Computed values

According to DFT-PBEsol, ZrSiO4 in Cmmm, no. 65 (at 3 GPa) has a calculated electronic band gap of 1.5 eV. In the lab, ZrSiO4 (amorphous) at ambient pressure shows a band gap of 6.0 eV. According to DFT-PBE, Sn3GeO8 in C2/m, no. 12 (under uniaxial strain of -4.5% in the [100] direction) has a V/N of 12 Å³/atom. According to r2SCAN+D3(BJ), Cu3PSb in Pmm2 (remark: doubtful: it includes the strain energy of another functional's geometry) has a ΔEf of 0.1 eV/atom. According to DFT-PBEsol, YMoPt2 in Amm2, no. 38 (remark: doubtful: the average over energy may be far from the value at the Fermi level itself, and can even change the other way) has a mean density of states in a window of roughly ±0.2 eV centred on EF of 0.704 states/eV per atom and an avg. Fermi velocity vF of 2.687 10⁵ m/s. At the DFT-HSE06 level, Sn3Si5 in P-43m (at 2 GPa) shows a calculated minimum vertical band gap of 1.118 eV. At the GW (G₀W₀@PBE) level, BaPbAsI in Pmm2, no. 25 shows a calculated electronic band gap of 0.8 eV. According to DFT-PBE, defect chalcopyrite ZnGa2Se4 in I-4, no. 82 has a static εr of 11. According to DFT-PBE, FePd2PtNi4 in P4mm (+1.5% uniaxial strain along [001]) has a length of lattice vector a of 3.728 angstrom, a c-axis length of 7.420 angstrom, a crystallographic density Dx of 11.25 g/cm³, a ⟨dNN⟩ of 2.551 angstrom, a shortest bond length from Pt to its first coordination sphere of 2.589 angstrom and a longest Pt–neighbour distance in the first coordination sphere of 2.790 angstrom. At the HSE06@PBE level, α-cristobalite SiO2 in P41212 (+2% uniaxial strain along [001]) shows a calculated minimum vertical band gap of 7.378 eV. As measured, unstrained SiO2 (P42/mnm) has an optical gap of 8.75 eV (single crystal, 290 K, optical absorption threshold). According to DFT-PBE, NbP in P-6m2, no. 187 has a V/N of 16 Å³/atom. At the WC level, CoCdO2 in R-3m, no. 166 (using the CoNiO2 cell parameters) shows a magnetic moment of 0.7 μB/atom. At the MACE-MPA-0 (machine-learned potential) level, CdSiO3 in C2/m, no. 12 (-4.5% (100) biaxial strain) shows a V/N of 13 Å³/atom. Measurements on unstrained CdSiO3 (P21/c) find a volume of 12.62 Å³/atom (293 K, diffraction).